Computed values

At the DFT (PBEsol) level, NaBaSrO6At (space group F-43m) shows a volume of 15 Å³ per atom.
At the r2SCAN meta-GGA level, La6In2Sb (space group P-62m) shows a volume of 34 Å³ per atom.
According to DFT (PBEsol), EuI2 (space group P21/c) has a volume of 39 Å³ per atom. As measured, it has a volume of 41.04 Å³/atom (diffraction).
At the r2SCAN meta-GGA level, Na2Li2ZrS2O2 (space group C2/m) shows a volume of 15 Å³ per atom.
At the r2SCAN meta-GGA level, Co8SiGe3 (space group Pm) (remark: doubtful) shows a volume of 11 Å³ per atom.
According to PET-OMat-S (machine-learned potential), Mg3Pb3Cu4In4 (space group C2/m) has a volume of 22 Å³ per atom.
At the r2SCAN meta-GGA level, Y2AlIr3 (space group R-3m) shows a volume of 18 Å³ per atom.
At the PET-OMat-S (machine-learned potential) level, Zn3CdSi4As8 (space group C2) shows a volume of 23 Å³ per atom.
At the GFN1-xTB (tight binding) level, Al2Ga3P2As3 (space group Cm) shows a volume of 23 Å³ per atom.
According to PBEsol0, Zn2SeTe (space group I-42d) has a volume of 25 Å³ per atom.
According to DFT (PBEsol), Na2MoCl6 (space group P-31m) has a volume of 24 Å³ per atom.
At the DFT (PBEsol) level, Ta2Nb2C3 (space group R-3m) shows a volume of 12 Å³ per atom.
According to r2SCAN meta-GGA, LaPd2Ga2 (space group P4/nmm) has a volume of 20 Å³ per atom.
At the r2SCAN meta-GGA level, MgMnTe2 (space group P-4m2) (remark: not the ground state) shows a volume of 33 Å³ per atom.
At the r2SCAN meta-GGA level, Ca3Au3PSb2 (space group P-62m) shows a volume of 23 Å³ per atom.
According to PET-MAD-S 1.6 (machine-learned potential), SrZnSn2 (space group P21/m) has a volume of 27 Å³ per atom.
According to r2SCAN meta-GGA, Nb2WCo4Cu (space group Pmmm) has a volume of 13 Å³ per atom.
According to HSE06 hybrid DFT, PbS2 (space group Pa-3) has a volume of 28 Å³ per atom.
At the PET-OMat-S (machine-learned potential) level, Sc2Pt4AlSi (space group Amm2) shows a volume of 16 Å³ per atom.
According to MACE-MPA-0 (machine-learned potential), Cs2PdSe2 (space group Pbam) has a volume of 34 Å³ per atom.
At the MACE-MPA-0 (machine-learned potential) level, NaScP2O7 (space group C2) shows a volume of 12 Å³ per atom. Experimentally, NaScP2O7 (P21/c) has a volume of 13.09 Å³/atom (293 K, diffraction).
At the PET-OMat-S (machine-learned potential) level, Nb2Ni2GeSi (space group Pmc21) shows a volume of 14 Å³ per atom.
According to r2SCAN meta-GGA, Cu2GeSeTe2 (space group Imm2) has a volume of 25 Å³ per atom.
At the r2SCAN meta-GGA level, ScInGaCrO6 (space group R3) shows a volume of 11 Å³ per atom.
At the MACE-MPA-0 (machine-learned potential) level, MnCo2In (space group Fm-3m) shows a volume of 14 Å³ per atom.
At the MACE-MPA-0+D3(BJ) (machine-learned potential) level, Bi2OS2 (space group P4/nmm) shows a volume of 22 Å³ per atom.
According to r2SCAN meta-GGA, Ba2PN3 (space group Cmcm) has a volume of 17 Å³ per atom.
At the DFT (PBEsol) level, Nb4CoIr3 (space group Pm) shows a volume of 15 Å³ per atom.
At the r2SCAN meta-GGA level, Na2CaBr4 (space group C2/m) shows a volume of 30 Å³ per atom.
According to r2SCAN meta-GGA, Y4Al3GaO12 (space group P-1) has a volume of 10 Å³ per atom.
At the DFT (PBEsol) level, Al5Sb3Se3 (space group Pmm2) shows a volume of 28 Å³ per atom.
According to PET-OMat-S (machine-learned potential), Mo2W2Cr9 (space group R3m) has a volume of 13 Å³ per atom.